When Cs2Pd3Bi3 (space group P-6m2) (wavelength: 633, thickness: 10) is calculated with r2SCAN+rVV10, the b* color value (+ yellow, − blue) is -8, the C* value in CIELAB colour space is 11, the solar absorptance α_s (flat surface) is 58 %, the light transmittance τ_v for a 10-nm-thick layer is 45 % and the hyperbolic window width ΔE is 0.00 eV.

We ran DFT-r2SCAN on BaTl2 (space group No. 194) and found that its lowest principal value of ρ_e-ph at 300 K from the r2SCAN functional is 33.60 μΩ-cm, its ρ_max/ρ_min over crystal directions in r2SCAN is 2.6, its resistivity due to phonon scattering at 77 K, calculated with Ziman's formula is 9.70 μΩ-cm, its temperature coefficient of the phonon-limited resistivity at 300 K in r2SCAN is 0.34 % per K, its Drude relaxation time at 300 K (r2SCAN) is 37.7 fs and its r2SCAN plasma frequency is 1.75 eV.

When BaSn2 (space group No. 164) is calculated with DFT-r2SCAN (remark: only rough, in a semimetal), the ω_p,mid/ω_p,max (principal values) is 1.

In experiments on ThIr3B2 (P6/mmm), the volume is 13.84 Å³/atom (diffraction). When ThIr3B2 (space group No. 191) is calculated with r2SCAN+rVV10, the volume is 14 Å³ per atom.

We ran r2SCAN+rVV10, from the optical spectrum on Na2SnBi (space group No. 123) and found that its Drude plasma frequency is 6.68 eV.

When Li2Br3O2(ClO2) (space group No. 1) (gap: HSE06, wavelength: 589, thickness: 500) is calculated with r2SCAN+rVV10 with independent particles and HSE06's gap, the ion-clamped dielectric constant within the independent-particle approximation (IPA) is 3.42.

When BaIn6Ge2 (space group No. 123) is calculated with r2SCAN, from the optical spectrum, the Drude plasma frequency is 5.46 eV.

When YAl3C3 (space group No. 160) is calculated with DFT-HSE06, the theoretical E_g^dir is 1.93 eV.